DFT results

Calculations on K2SnGeCl6 [#123] (at 8 GPa) with DFT-PBEsol yield a volume of 24.9 Å³/atom.
With SevenNet-0 (machine-learned potential), we obtain for BaCaF2Cl2 [#99] a volume of 20.8 Å³/atom.
With DFT-PBE, we obtain for Ag3CuNi2Sn2 [#115] a volume of 16.3 Å³/atom.
Experiment gives La2Zr2O7 (Fd-3m) a volume of 14.35 Å³/atom (diffraction). Calculations on La2Zr2O7 [Fd-3m] with PET-OMAD-S (machine-learned potential) yield a volume of 14.5 Å³/atom.
Calculations on 1T-HfS2 [#164] ((0001) biaxial strain, ε = -1%) with DFT (LDA) yield a volume of 20.4 Å³/atom.
As measured, InTe (Fm-3m) has a volume of 29.22 Å³/atom (diffraction). With PET-OMat-S+D3(BJ) (machine-learned potential), we obtain for InTe [#187] a volume of 35.2 Å³/atom.
Experiment gives Ti3C2Si (P63/mmc) a volume of 11.96 Å³/atom (diffraction). With PET-MAD-S 1.6 (machine-learned potential), we obtain for Ti3C2Si MAX phase a volume of 12.1 Å³/atom.
Calculations on Li2Ag3In3 [Cm] (-1.5% biaxial strain in the (001) plane) with PBE+D3(BJ) yield a volume of 17.9 Å³/atom.
Measurements on unstrained FeAlF5 (Immm) find a volume of 11.71 Å³/atom (diffraction). With DFT-PBEsol, we obtain for FeAlF5 [#71] ([010] axis strained uniaxially by +0.75%) a volume of 12.0 Å³/atom.
Measurements on MgZn2 (P63/mmc) find a volume of 16.23 Å³/atom (diffraction). Calculations on η-MgZn2 with PET-OMat-S (machine-learned potential) yield a volume of 16.7 Å³/atom.
With PET-OMat-S (machine-learned potential), we obtain for LiBiS2 [#123] a volume of 21.8 Å³/atom.
With PET-MAD-S 1.6 (machine-learned potential), we obtain for LiMgF3 [#63] a volume of 9.7 Å³/atom.
With DFT-PBE, we obtain for Y3Fe2Ga9 [#12] a volume of 17.7 Å³/atom.
Experimentally, unstrained MoN (P63mc) has a volume of 10.01 Å³/atom (diffraction). Calculations on NiAs-type MoN [P63/mmc] (-2% biaxial strain in the (0001) plane) with DFT-PBEsol yield a volume of 9.5 Å³/atom.
With DFT-r2SCAN, we obtain for Na4ReN2S [P4/mmm] a volume of 16.7 Å³/atom.
Calculations on TlCuTiN2 [P-4m2] with DFT-PBEsol yield a volume of 16.1 Å³/atom.
In experiments on Na2Se (Fm-3m), the volume is 26.31 Å³/atom (diffraction). Calculations on antifluorite Na2Se [Fm-3m] with MS2 yield a volume of 25.8 Å³/atom.
With rev-vdW-DF2, we obtain for AsTe [#225] a volume of 26.7 Å³/atom.
With DFT-PBE, we obtain for In2GaAlN4 [#156] (P3m1 ordering, 10% unlike pairs) a volume of 13.6 Å³/atom.
With PET-OMat-S+D3(BJ) (machine-learned potential), we obtain for MoSeTe [#187] ((0001) biaxial strain, ε = +1.5%) a volume of 22.3 Å³/atom.
With PET-MAD-S 1.6+D3(BJ) (machine-learned potential), we obtain for Sn7Ge3Si2 [#156] a volume of 29.2 Å³/atom.
With DFT-PBE, we obtain for NiAu [#166] ((0001) biaxial strain, ε = -1%) a volume of 14.5 Å³/atom.
Calculations on Ge3N4 [#220] with DFT-PBEsol yield a volume of 11.3 Å³/atom.
In experiments on unstrained FeF3 (R-3c), the volume is 12.98 Å³/atom (diffraction). Calculations on FeF3 [Pm-3m] (+0.8% biaxial strain in the (001) plane) with DFT-PBEsol yield a volume of 14.6 Å³/atom.
Calculations on In6AlBN2P6 [Imm2] (+1.5% uniaxial strain along [010]) with PET-OMAD-S+D3(BJ) (machine-learned potential) yield a volume of 19.7 Å³/atom.
With DFT-PBE, we obtain for LaSiGeTaO8 [#119] ((100) biaxial strain, ε = -1.5%) a volume of 12.4 Å³/atom.
Calculations on chalcopyrite InGaP2 ((001) biaxial strain, ε = -1.5%) with GFN1-xTB (tight binding) yield a volume of 23.7 Å³/atom.
With PBE+U, we obtain for V4Mn2O9F3 [#38] a volume of 10.8 Å³/atom.
With DFT-r2SCAN, we obtain for Ge3SiO8 [#47] a volume of 9.0 Å³/atom.
With DFT-PBE, we obtain for GaBP2 [#160] ([0001] axis strained uniaxially by -1%) a volume of 16.0 Å³/atom.
Calculations on Ta2NbW2C5 [#12] ([001] axis strained uniaxially by +0.75%) with DFT-r2SCAN yield a volume of 10.9 Å³/atom.
Experiment gives unstrained Mn4N (Pm-3m) a volume of 11.57 Å³/atom (diffraction). Calculations on Mn4N [Pm-3m] (+2.4% biaxial strain in the (111) plane) with DFT-PBEsol (remark: doubtful) yield a volume of 10.3 Å³/atom.